First-principles data

tetragonal ordered Si$_{0.3}$Ge$_{0.7}$ in I$\bar{4}$m2, no. 119 / DFT-LDA (remark: doubtful: it includes the strain energy of another functional's geometry) / formation enthalpy 0.01 eV/atom
CuAlTe2 in P42/m / GGA-PBEsol / effective mass of electrons 0.45 m0
monoclinic CaNaAuGeS$_4$ in C2, no. 5 / mBEEF / calculated E$_g$ (direct) 2.328 eV
triclinic P$_2$S$_7$ in P$\bar{1}$, no. 2 / rev-vdW-DF2 / volume per atom 23.2 Å3/atom
rhombohedral GeBi$_2$Te$_4$ in R$\bar{3}$m, no. 166, uniaxial strain ε = -3.6% along [11$\bar{2}$0] / r²SCAN+rVV10 / harmonic average of the effective mass of holes over crystal directions 0.182 m0 / E$_{strain}$ 8.413 meV per atom / applied uniaxial stress (σ > 0 for tension) -2.314 GPa
trigonal Pt$_2$Ge$_3$ in P$\bar{3}$m1, no. 164 / vdW-DF3-opt1 / volume per atom 17.8 Å3/atom
monoclinic MnRuIr$_4$ in P2/m, no. 10 / PBEsol+SOC / DOS within ~0.2 eV of E$_F$ 0.931 states/eV per atom / maximum local spin moment 1.972 μB / maximum absolute local orbital moment 0.076 μB
CaScSn6 in P4/mmm / N12 / DOS within ~0.2 eV of E$_F$ 0.444 states/eV per atom
Ru3AgCu2 in P3m1 / GGA-PBEsol / volume per atom 13.4 Å3/atom
tetragonal Ti$_2$IrRhCo$_2$Al$_2$ in P$\bar{4}$m2, no. 115 / GGA-PBEsol / volume per atom 13.1 Å3/atom
orthorhombic Sb$_2$O$_2$Se in Immm, no. 71 / PBEsol+D3(BJ) / DOS within ~0.2 eV of E$_F$ 0.092 states/eV per atom
rhombohedral Ti$_2$NiAl$_3$ in R$\bar{3}$m, no. 166, using the Hf$_2$NiAl$_3$ cell parameters / WC / DOS within ~0.2 eV of E$_F$ 0.997 states/eV per atom / spin polarization P close to the Fermi level -7.06 % / maximum local spin moment 0.546 μB
TiSn3S7Se in R3m, -2% uniaxial strain along [0001] / GW (G₀W₀@HSE06) / calculated band gap 1.48 eV
trigonal WNb$_3$C$_2$N$_2$ in P3m1, no. 156 / r²SCAN / elastic modulus C$_{33}$ 827.4 GPa / elastic modulus C$_{44}$ 179.6 GPa / Poisson's ratio from the Hill-averaged bulk and shear moduli 0.238 / polycrystalline longitudinal elastic wave velocity v$_l$ 7.859 km s⁻¹ / shear sound speed (polycrystalline) 4.607 km s⁻¹ / Debye temperature from elastic wave velocities 685.2 K
YTi2S4I in P4/mmm, -3% biaxial strain in the (001) plane, other dimensions held / PET-OMAD-S (machine-learned potential) / E$_{strain}$ 33.05 meV per atom / avg. in-plane stress (+ = tension) -7.735 GPa
Cu10AlPt in P-62m / MACE-MPA-0 (machine-learned potential) / formation enthalpy -0.10 eV/atom
monoclinic BaSiTe$_3$ in C2/m, no. 12 / GLLB-SC / harmonic average of the effective mass of holes over crystal directions 0.525 m0
Hf3NbCN3 in Amm2, -0.5% biaxial strain in the (001) plane / r²SCAN / calculated band gap 0.00 eV
orthorhombic YAuSnS$_3$ in Cmcm, no. 63 / HSE / calculated band gap 1.40 eV
C6H18AlCl3N2 in Pnma, +1% uniaxial strain along [100] / HSE06+D3 / calculated band gap 7.36 eV
MgO in Fm-3m / rev-vdW-DF2 / K$_0$ 159 GPa [observed: bulk modulus = 160.3 GPa (ground-state structure, not zinc-blende)]
rhombohedral Zr$_2$Ti$_2$C$_3$N in R$\bar{3}$m, no. 166 / r²SCAN / unit cell dimension a 3.190 Å / c 31.24 Å / volumetric mass density 5.939 g/cm3 / mean nearest-neighbour distance 2.226 Å
orthorhombic PbMg$_2$ZnTe$_4$ in Pmm2, no. 25 / GGA-PBEsol (remark: without LO-TO splitting) / highest optical phonon frequency at Γ 253 1/cm
rhombohedral Li$_2$CaAg$_2$As$_2$ in R$\bar{3}$m, no. 166 / mBEEF / volume per atom 18.8 Å3/atom
LuFeGe2 in Cmcm / GGA-PBEsol / DOS within ~0.2 eV of E$_F$ 0.801 states/eV per atom
FeIn2SnO6 in R-3, spins alternating (10-10) planes / HISS / magnetic moment 0.00 Bohr magnetons per atom
tetragonal UAsSe in P4/nmm, no. 129 / GGA-PBEsol / unit cell dimension a 3.916 Å / c 8.158 Å / volumetric mass density 10.40 g/cm3 / mean nearest-neighbour distance 2.827 Å [observed: a = 3.962, c = 8.422 Å (ZrSiS type), density = 9.831 g/cm³ (PbFCl type, X-ray diffraction)]
GaAl5P4As2 in Cm, -1% biaxial strain in the (001) plane / r²SCAN / harmonic average of the effective mass of holes over crystal directions 0.386 m0 / E$_{strain}$ 2.145 meV per atom / avg. in-plane stress (+ = tension) -1.627 GPa
C24H16 in P21, at 4 GPa / rVV10 / first-shell H bond distance (max.) 1.090 Å / ΔV/V -14.46 %
trigonal V$_3$Ti$_2$Se$_7$Te$_3$ in P3m1, no. 156 / vdW-DF2 / DOS within ~0.4 eV of E$_F$ 0.702 states/eV per atom / spin polarization P close to the Fermi level 40.14 % / maximum local spin moment 1.236 μB
monoclinic Fe$_4$Co$_4$SiGe$_3$ in Cm, no. 8 / r²SCAN (remark: doubtful) / formation enthalpy -0.09 eV/atom
cubic Cu$_3$AsS$_4$ in P$\bar{4}$3m, no. 215, (111) biaxial strain, ε = +1% / r²SCAN / volume per atom 18.4 Å3/atom [observed: unstrained Cu3AsS4 (Pmn21): volume = 18.46 Å³/atom (diffraction)]